Zr3Si5C8 (P3m1), -1% uniaxial strain along [0001] by PBE -> a-axis lattice constant 3.267 Å, cell length c 21.81 Å, calculated density 4.202 g cm⁻³, ⟨dNN⟩ 1.946 Å, d_min(C–first shell) 1.852 Å, largest C–ligand distance in the first coordination shell 2.112 Å
Co-Pd compound Co3Pd (Imm2, orthorhombic), FM by PBE -> a-axis lattice constant 2.609 Å, lattice parameter b 8.348 Å, cell length c 4.476 Å, calculated density 9.649 g cm⁻³, ⟨dNN⟩ 2.527 Å
B4PN3 (P-43m) by PBEsol -> a-axis lattice constant 3.875 Å, calculated density 3.317 g cm⁻³, ⟨dNN⟩ 1.660 Å
In2GaAlSb4 (Fmm2), +1.5% biaxial strain in the (001) plane by PBE -> a-axis lattice constant 9.239 Å, lattice parameter b 18.47 Å, cell length c 12.63 Å, calculated density 5.011 g cm⁻³, ⟨dNN⟩ 2.754 Å, d_min(Al–first shell) 2.715 Å
ruthenium cobalt nickel silicide RuCoNiSi6 (P3m1, trigonal), (0001) biaxial strain, ε = +0.75% by PBE -> a-axis lattice constant 3.867 Å, cell length c 9.635 Å, calculated density 5.153 g cm⁻³, ⟨dNN⟩ 2.340 Å, d_min(Ru–first shell) 2.408 Å, largest Ru–ligand distance in the first coordination shell 2.517 Å
tantalum vanadium oxide TaVO5 (Pmn21, orthorhombic) by PBE -> a-axis lattice constant 3.756 Å, lattice parameter b 3.981 Å, cell length c 12.48 Å, calculated density 5.551 g cm⁻³, ⟨dNN⟩ 1.788 Å, d_min(O–first shell) 1.598 Å
LaInSTe (R3m) by PBEsol -> a-axis lattice constant 4.378 Å, cell length c 22.72 Å, calculated density 5.460 g cm⁻³, ⟨dNN⟩ 3.029 Å
tantalum molybdenum sulfide TaMoS4 (P-6m2, hexagonal) by PBE+D3(BJ) -> a-axis lattice constant 3.228 Å, cell length c 11.99 Å, calculated density 6.216 g cm⁻³, ⟨dNN⟩ 2.434 Å
ordered Sn0.5Si0.5O2 (P21, monoclinic) by r2SCAN -> a-axis lattice constant 5.320 Å, lattice parameter b 4.244 Å, cell length c 7.736 Å, calculated density 4.008 g cm⁻³, ⟨dNN⟩ 1.736 Å, interaxial angle β in the conventional cell 90.26 degrees
Mn-Ir compound Mn3Ir (P63/mmc, hexagonal) by PBE -> a-axis lattice constant 5.167 Å, cell length c 4.041 Å, calculated density 12.69 g cm⁻³, ⟨dNN⟩ 2.460 Å, d_min(Mn–first shell) 2.424 Å, largest Mn–ligand distance in the first coordination shell 2.742 Å [observed: Mn3Ir (L12 (AuCu3 type), Pm-3m): density 11070 kg/m³]
AlB7N8 (Fmm2), at 0.5 GPa by r²SCAN+D3(BJ) -> a-axis lattice constant 5.170 Å, lattice parameter b 12.75 Å, cell length c 8.954 Å, calculated density 2.416 g cm⁻³, ⟨dNN⟩ 1.470 Å, d_min(Al–first shell) 1.650 Å
BaMgTe2O7 (Ama2, orthorhombic), +3% uniaxial deformation along [100] by r2SCAN -> a-axis lattice constant 5.740 Å, lattice parameter b 15.02 Å, cell length c 7.276 Å, calculated density 5.598 g cm⁻³, ⟨dNN⟩ 1.997 Å, d_min(O–first shell) 1.859 Å [observed: BaMgTe2O7 (Ama2): a = 5.558, b = 15.215, c = 7.307 Å (296 K, diffraction, on the paper's own axes)]
inverse Heusler Mn2CoSi (F-43m) by PBE (remark: doubtful) -> a-axis lattice constant 5.617 Å, calculated density 7.378 g cm⁻³, ⟨dNN⟩ 2.432 Å
ordered ZnS0.5Se0.5 (P-4m2, tetragonal), (110) biaxial strain, ε = -1.5% by PBE -> a-axis lattice constant 3.959 Å, cell length c 5.504 Å, calculated density 4.657 g cm⁻³, ⟨dNN⟩ 2.390 Å, d_min(Se–first shell) 2.454 Å, largest Se–ligand distance in the first coordination shell 2.454 Å
Mg2Fe2SiO7 (P-421m) by PBE+U -> a-axis lattice constant 7.823 Å, cell length c 5.042 Å
calcium copper vanadium fluoride CaCuVF6 (P-31c, trigonal) by PBE+U -> a-axis lattice constant 5.438 Å, cell length c 9.857 Å
InSbTe3, ultrathin sheet by PBEsol -> a-axis lattice constant 4.240 Å, ⟨dNN⟩ 2.960 Å, distance between the outermost atomic planes 7.067 Å, d_min(Sb–first shell) 2.976 Å, largest Sb–ligand distance in the first coordination shell 3.130 Å
Mo, +2.4% uniaxial deformation along [111] by PBEsol -> a-axis lattice constant 3.137 Å, calculated density 10.33 g cm⁻³, ⟨dNN⟩ 2.697 Å, d_min(Mo–first shell) 2.697 Å, largest Mo–ligand distance in the first coordination shell 2.774 Å, mean lateral strain ε_lat -0.798 % [observed: unstrained Mo (Im-3m): a = 3.146 Å (X-ray powder camera); unstrained Mo (bcc, Im-3m): density 10.22 g/cm³ (293 K)]
titanium tantalum niobium carbide Ti3Ta2NbC6 (P3m1, trigonal) by PBEsol -> a-axis lattice constant 3.097 Å, cell length c 15.13 Å, calculated density 8.861 g cm⁻³, ⟨dNN⟩ 2.180 Å, d_min(Nb–first shell) 2.203 Å, largest Nb–ligand distance in the first coordination shell 2.206 Å
LaMnFeGe2 (I-4m2), +3% uniaxial strain along [110] by PBE (remark: doubtful) -> a-axis lattice constant 4.197 Å, cell length c 10.46 Å, calculated density 7.122 g cm⁻³, ⟨dNN⟩ 2.601 Å, d_min(Ge–first shell) 2.442 Å, largest Ge–ligand distance in the first coordination shell 2.442 Å
Ge2CO2, ultrathin sheet by PBEsol -> a-axis lattice constant 3.102 Å, ⟨dNN⟩ 1.835 Å, distance between the outermost atomic planes 4.166 Å, d_min(C–first shell) 1.929 Å, largest C–ligand distance in the first coordination shell 1.929 Å
Cr2IrC2 (Immm) by PBE -> a-axis lattice constant 2.738 Å, lattice parameter b 7.463 Å, cell length c 9.870 Å
ruthenium cobalt silicide RuCoSi4 (R-3m, rhombohedral), 6 GPa by PBE -> a-axis lattice constant 3.712 Å, cell length c 20.39 Å, calculated density 5.576 g cm⁻³, ⟨dNN⟩ 2.299 Å, d_min(Co–first shell) 2.249 Å, largest Co–ligand distance in the first coordination shell 2.308 Å
SmW3Ni9 (Imm2) by PBE -> a-axis lattice constant 4.712 Å, lattice parameter b 8.592 Å, cell length c 8.546 Å
hafnium titanium nitride HfTi2N3 (I4/mmm, tetragonal) by PBEsol -> a-axis lattice constant 3.058 Å, cell length c 12.98 Å, calculated density 8.648 g cm⁻³, ⟨dNN⟩ 2.089 Å, d_min(Ti–first shell) 2.053 Å, largest Ti–ligand distance in the first coordination shell 2.259 Å
alpha-GeTe, (0001) biaxial strain, ε = -1.5% by PBEsol -> a-axis lattice constant 4.101 Å, cell length c 10.63 Å, calculated density 6.443 g cm⁻³, ⟨dNN⟩ 2.809 Å, d_min(Ge–first shell) 2.809 Å, largest Ge–ligand distance in the first coordination shell 3.121 Å [observed: unstrained GeTe (rhombohedral, R3m): a = 4.156, c = 10.663 Å; unstrained GeTe (rhombohedral, low-temperature, R3m): density 6.2 g/cm³ (experimental density)]
TaNbCN (Pmm2, orthorhombic), +3% uniaxial deformation along [010] by r2SCAN -> a-axis lattice constant 2.856 Å, lattice parameter b 3.097 Å, cell length c 5.131 Å, calculated density 10.97 g cm⁻³, ⟨dNN⟩ 2.237 Å, d_min(Nb–first shell) 2.233 Å
zinc oxide ZnO by PBE -> a-axis lattice constant 3.287 Å, cell length c 5.306 Å, calculated density 5.445 g cm⁻³, ⟨dNN⟩ 2.003 Å, d_min(Zn–first shell) 2.003 Å, largest Zn–ligand distance in the first coordination shell 2.011 Å [observed: a = 3.25, c = 5.204 Å (bulk), density 5.606 g/cm³ (bulk)]
ordered Cd0.375Zn0.625S (P3m1, trigonal), +3% uniaxial deformation along [1-100] by r2SCAN -> a-axis lattice constant 3.996 Å, cell length c 25.90 Å, calculated density 4.360 g cm⁻³, ⟨dNN⟩ 2.390 Å, d_min(Zn–first shell) 2.326 Å, largest Zn–ligand distance in the first coordination shell 2.414 Å
ordered Hf0.5Zr0.5O2 (Cmmm, orthorhombic), +0.8% uniaxial deformation along [001] by PBEsol -> a-axis lattice constant 6.809 Å, lattice parameter b 6.824 Å, cell length c 3.246 Å, calculated density 7.348 g cm⁻³, ⟨dNN⟩ 2.082 Å, d_min(O–first shell) 2.072 Å
Mo4Cr4CN7 (P3m1, trigonal), (0001) biaxial strain, ε = +2% by PBE (remark: doubtful) -> a-axis lattice constant 2.840 Å, cell length c 21.57 Å, calculated density 7.736 g cm⁻³, ⟨dNN⟩ 2.099 Å, d_min(Cr–first shell) 2.056 Å, largest Cr–ligand distance in the first coordination shell 2.080 Å
praseodymium palladium nickel germanide Pr2Pd9Ni12Ge6 (Fm-3m, cubic) by PBE -> a-axis lattice constant 12.02 Å